First-principles data

HSE06 hybrid DFT predicts that Mn2Zr2CGe2 (I4/mmm, no. 139) has a DOS near E_F (about ±0.2 eV) of 0.303 states/eV per atom, a spin polarisation of the electronic states near the Fermi level of -35.72 % and a maximum spin magnetic moment on a single atom of 3.454 Bohr magnetons. DFT-LDA gives VSn3SSe7 (Pm, no. 6) a DOS near E_F (about ±0.4 eV) of 0.395 states/eV per atom, a spin polarisation of the electronic states near the Fermi level of 43.45 % and a maximum spin magnetic moment on a single atom of 1.012 Bohr magnetons. DFT (PBEsol) gives a neutral missing niobium atom (site 3 of 3) in TiNb2N3 (P-6m2, no. 187) (relative to the pure elements, supercell of 48 atoms) a formation energy of 3.53 eV. DFT (PBEsol) predicts that Pd8InSn2 (Immm) has a bulk modulus K of 158 GPa. HSE06 hybrid DFT predicts that a neutral Nb vacancy in Ta2NbVN4 (Pmm2) (32-atom cell, from the pure elements) (remark: doubtful: it includes the strain energy of another functional's geometry) has a formation energy of 4.76 eV. PBEsol+DMFT gives an aluminum dopant on a nickel site in TiNiAg (I4mm, no. 107) (site fraction 1/9) a largest persistent d-electron local moment in the paramagnet of 0.163 Bohr magnetons and a maximum equal-time d-shell moment of 1.658 Bohr magnetons. r2SCAN meta-GGA predicts that the (110) facet of LiScIrSb (F-43m, no. 216) (9.0 Å slab) has a work function φ of 2.52 eV. r2SCAN+D3(BJ)-ATM gives the (100) facet of BaIn2Te4 (I422, no. 97) (12.7 Å slab) an E_surf of 0.29 J m-2. DFT (PBEsol) predicts that a germanium dopant on a silicon site (9-fold site) in Zr5Si3 (Fmmm, no. 69) (site fraction 1/12) has a DOS near E_F (about ±0.4 eV) of 0.922 states/eV per atom. DFT (PBEsol) predicts that the (311) facet of α-Ta (4.5 Å slab) has a DOS near E_F (about ±0.2 eV) of 1.324 states/eV per atom. r2SCAN meta-GGA gives a zirconium dopant on a vanadium site in VCr2AlB4 (Pmmm, no. 47) (site fraction 1/4) a DOS near E_F (about ±0.4 eV) of 0.363 states/eV per atom. HSE06 hybrid DFT gives a bismuth dopant on an antimony site in Sr2Au2Sb (Immm, no. 71) (16.7% Bi substitution) a DOS near E_F (about ±0.4 eV) of 0.408 states/eV per atom. r2SCAN+SOC gives Pd7SiAl8 (Fd-3m) (far pair) (remark: doubtful: it includes the strain energy of another functional's geometry) a pair association energy (negative favors association) of 0.504 eV. HSE03+SOC predicts that the (10-10) facet of BaAg2Al (P63/mmc, no. 194) (4.0 Å slab) has a calculated energy band gap of 0.00 eV. HSE06 hybrid DFT predicts that the (001) facet of Ta5W6Mo (Immm, no. 71) (13.5 Å slab) (remark: doubtful: it includes the strain energy of another functional's geometry) has an E_surf of 3.26 J m-2. HSE06+D3(BJ) predicts that a nickel dopant on a gallium site in β-GaSe (site fraction 1/16) has a M_tot per cell of 1 Bohr magnetons and a maximum spin magnetic moment on a single atom of 0.953 Bohr magnetons. r2SCAN+rVV10 gives CoGa2 (Cmcm, no. 63) a heat of formation of -0.16 eV/atom. HSE12 predicts that a neutral Yb vacancy in YbRu2P2 (I4/mmm) (25-atom cell) (remark: doubtful) has a DOS near E_F (about ±0.4 eV) of 0.263 states/eV per atom. HSE06 hybrid DFT predicts that the (100) facet of Rb2NiBr5 (I4mm, no. 107) (11.1 Å slab) has a CBM depth below vacuum of 5.93 eV. HSE06 hybrid DFT predicts that the (100) facet of ScPt2Zn (I-4m2, no. 119) (5.7 Å slab) (remark: doubtful: it includes the strain energy of another functional's geometry) has an E_surf of 1.83 J m-2. mBEEF predicts that FrZnI3 (Cmc21, no. 36) has an electron band mass of 0.42 m_e. DD-r2SCANH predicts that a tellurium dopant on an astatine site (site 1 of 2) in LaFAt2 (R3m, no. 160) (site fraction 1/14) (remark: doubtful: differences from other cells or methods may come from unequal k-meshes, smearings or other settings) has a maximum spin magnetic moment on a single atom of 0.517 Bohr magnetons. HSE06 hybrid DFT gives the (010) surface of Ag2ClBr (Fmm2) (11.8 Å film) a CBM depth below vacuum of 3.87 eV. evGW@r2SCAN predicts that neutral antisite silicon on the tin sublattice (site 1 of 2) in Sn2Si5Ge7 (P1, no. 1) (28-site supercell) has a calculated largest energy gap near the Fermi level of 0.953 eV and a calculated ε(lowest unoccupied) − ε(highest occupied) of 0.953 eV. DSH gives a neutral missing selenium atom in MgCd3SeTe3 (Amm2, no. 38) (32-site supercell) a calculated largest energy gap near the Fermi level of 2.259 eV and a calculated ε(lowest unoccupied) − ε(highest occupied) of 2.259 eV. HSE06 hybrid DFT gives Fe2AlSi (P4/mmm, no. 123) a DOS near E_F (about ±0.4 eV) of 0.302 states/eV per atom. r2SCANh predicts that an oxygen dopant on a fluorine site (next to 1 Sc) in ScAg2CoF7 (Imma, no. 74) (site fraction 1/28) (remark: not the ground state; doubtful) has a calculated ε(lowest unoccupied) − ε(highest occupied) of 0.129 eV. HSE06 hybrid DFT predicts that V substituting for Mo in Hg2Mo2O7 (P2/c) (1 in 8) (remark: doubtful: the cells may differ in a second way, such as a distortion that only some of them made, so their differences needn't come from the stated change) has a calculated largest energy gap near the Fermi level of 2.359 eV. LAK gives cinnabar (HgS) (P3221, no. 154) a calculated largest energy gap near the Fermi level of 1.917 eV and a calculated ε(lowest unoccupied) − ε(highest occupied) of 1.917 eV. As measured, it has a band gap of 2.0 eV. r2SCAN+D3(BJ) gives Na substituting for Si in TaSi2 (P3112) (1 in 18) a substitution energy of 3.13 eV. r2SCAN+D3(BJ) predicts that a two-dimensional (2D) nanosheet of NbWSSe3 (Pmn21, no. 31) (1L) has a DOS near E_F (about ±0.2 eV) of 0.419 states/eV per atom. SevenNet-l3i5 (machine-learned potential) gives an arsenic dopant on an aluminum site in H-phase Ti2AlN (site fraction 1/8) a substitution energy of -0.44 eV.